First-principles data

We ran SevenNet-0 (machine-learned potential) on lanthanum manganese palladium phosphide (La2MnPd3P4) (P-4m2) (remark: not the ground state) and found that its elastic constant C44 is 23.89 GPa, its polycrystalline Poisson's ratio ν (Hill average) is 0.382, its vL (polycrystal) is 4.081 km s⁻¹, its aggregate shear-wave velocity VS is 1.786 km s⁻¹ and its θD from elastic constants is 228.2 K.

We ran vdW-DF2 on strontium magnesium phosphide (Sr3Mg2P4) (C2/m) (+1% equibiaxial strain in (100)) and found that its average volume per atom is 26.2 Å3/atom.

When MnTaNb intermetallic (P3m1) (at the lattice parameters of TiTaNb) is calculated with MACE-MPA-0 (machine-learned potential), the bulk elastic modulus is 49 GPa.

We ran DFT-PBEsol on barium ruthenate (P63mc) (-1.5% equibiaxial strain in (10-10)) and found that its average volume per atom is 13.9 Å3/atom. In experiments on unstrained BaRuO3 (R-3m), the volume is 13.78 Å³/atom (diffraction).

We ran DFT-HSE06 on CuInSi2O6 (R3) and found that its calculated minimum direct band gap is 2.350 eV.

We ran DFT (LDA) on IrSeF (P3m1) (remark: doubtful: it relaxed to a cell whose proportions differ from the given one's by over 8%) and found that its VRH shear modulus G is 34.07 GPa, its Hill Young's modulus EH is 88.65 GPa, its elastic constant C11 is 205.1 GPa, its elastic constant C12 is 83.41 GPa, its elastic constant C13 is 51.76 GPa and its elastic constant C33 is 55.30 GPa.

When TiPdGe (F-43m) is calculated with DFT-r2SCAN, the electron band mass is 1.18 m_0.

We ran DFT-PBEsol on Ta4VFe (C2/m) and found that its net magnetic moment μ is 0.01 μB per atom.

We ran DFT (LDA) on SnGe5Se5Te (P2/m) (remark: doubtful: it includes the strain energy of another functional's geometry) and found that its enthalpy of formation is -0.26 eV per atom.

We ran DFT-PBEsol on MnFe3Co2Pd2 (Amm2) (at 15 GPa) (remark: doubtful) and found that its net magnetic moment μ is 0.98 μB per atom.

We ran HSE06+D3(BJ) on HfNbSe2Te2 (Cm) and found that its average volume per atom is 23.7 Å3/atom.

When HfTa3Nb4 intermetallic (Cmmm) is calculated with SCAN, the DOS near EF (about ±0.2 eV) is 1.529 states/eV per atom.